formula, symmetry, case, measured, method, remark, result
CaCdAsI, Pmm2, uniaxial strain ε = +3% along [001], -, DFT (PBEsol), -, length of lattice vector a 4.566 Å; cell length b 4.784 Å; c lattice constant 6.861 Å; ρ 3.927 g/cm3; mean distance to the closest neighbouring atom 2.746 Å; minimum first-shell coordination distance d_min of Cd 2.538 Å
chromium niobium nitride CrNbN2, P4/mmm, -, -, HSE06 hybrid DFT, -, calculated bandgap energy 0.00 eV
zirconium niobium nitride ZrNb6N7, R-3m, -, -, PET-OMat-S (machine-learned potential), -, E_form -1.04 eV per atom
Ta2AsP, Imm2, biaxially strained by -2.25% in the (001) plane, -, DFT (PBE), -, average volume per atom 16.4 Å³/atom
BaMnO3, P63cm, +1% uniaxial strain along [0001], -, DFT (PBE), -, total magnetic moment per atom 0.60 μB per atom
TaNbCN, Amm2, Amm2 starting geometry, -, DFT (PBEsol), doubtful, density of electronic states g(E) within roughly 0.4 eV on either side of the Fermi level 0.436 states/eV per atom
YAl3O6, C2/m, -2.4% biaxial strain in the (001) plane, -, DFT (PBE), -, average electron effective mass 0.40 m₀
indium iodide InI3, -, 2D slab, -, DFT (PBEsol), without LO-TO splitting, highest optical phonon frequency at Γ 175 cm⁻¹
Al3PAs2, Imm2, -, -, DFT (PBEsol), -, static k value 11.2
Ge2Si, P-3m1, -, -, PET-OMat-S (machine-learned potential), -, average volume per atom 22.6 Å³/atom
Fe2SeTe, P3m1, -, -, PW91, -, density of electronic states g(E) within roughly 0.2 eV on either side of the Fermi level 1.355 states/eV per atom; average v_F 1.161 10⁵ m/s; largest local magnetic moment (spin contribution) 2.668 μB
intermetallic CoPt, Pm-3m, -, CoPt (P4/mmm): formation enthalpy = -25 kJ/mol (thermochemical compilation), DFT (PBE), -, E_form 0.05 eV per atom
wurtzite AlP, -, uniaxial strain ε = +2% along [11-20], -, PET-OMat-S (machine-learned potential), -, E_strain 3.149 meV per atom; uniaxial stress σ (positive in tension) 2.384 GPa
intermetallic Ag2InSn, Cmmm, "+2% biaxial strain in (010), no Poisson relaxation", -, r2SCAN meta-GGA, doubtful, density of electronic states g(E) within roughly 0.2 eV on either side of the Fermi level 0.301 states/eV per atom
GeS, -, sheet, -, HSE06@PBE, -, calculated lowest direct bandgap 1.959 eV
InAlP2, P-4m2, -2% uniaxial strain along [001], "Al0.5In0.5P (alloy, F-43m): smallest direct gap = 2.61 eV (film, 6e+17 carriers per cm³, p-type cladding layer in laser structure, photoreflectance)", GW (G0W0@PBE), -, calculated lowest direct bandgap 2.346 eV
bismuth ruthenium oxide BiRuO3, R3c, "+1.5% [0001] uniaxial strain, lateral dimensions fixed", -, SevenNet-l3i5 (machine-learned potential), -, E_strain 1.133 meV per atom; uniaxial stress σ (positive in tension) 1.887 GPa
Ta, Im-3m, -, -, r2SCAN meta-GGA, -, density of electronic states g(E) within roughly 0.2 eV on either side of the Fermi level 1.255 states/eV per atom; average v_F 6.172 10⁵ m/s
beta-Cu2HgI4, I-42m, -1.2% uniaxial strain along [110], unstrained Cu2HgI4 (I-42m): volume = 32.45 Å³/atom (diffraction), DFT (PBE), -, average volume per atom 34.8 Å³/atom
yttrium indium gallium oxide Y2InGaO6, R3, [1-100]–[0001] shear strain: +1.5%, -, DFT (PBEsol), -, mean distance to the closest neighbouring atom 2.075 Å; minimum first-shell coordination distance d_min of Y 2.162 Å; distance from yttrium to the furthest atom in its first coordination sphere 2.372 Å
Al4B4Sb5As3, P3m1, -, -, MACE-MPA-0 (machine-learned potential), -, E_form 0.14 eV per atom
Cs2Ge2Cl3Br3, Cm, -, -, DFT (PBEsol), -, lowest ω_opt(Γ) (< 0 if imaginary) 27.57 cm⁻¹
A15 Mo3Al, Pm-3n, -, -, DFT (PBEsol), -, average volume per atom 14.9 Å³/atom
niobium molybdenum tungsten selenide NbMo2WSe8, Pmm2, biaxially strained by -0.75% in the (010) plane, -, r2SCAN+D3(BJ), -, average volume per atom 20.5 Å³/atom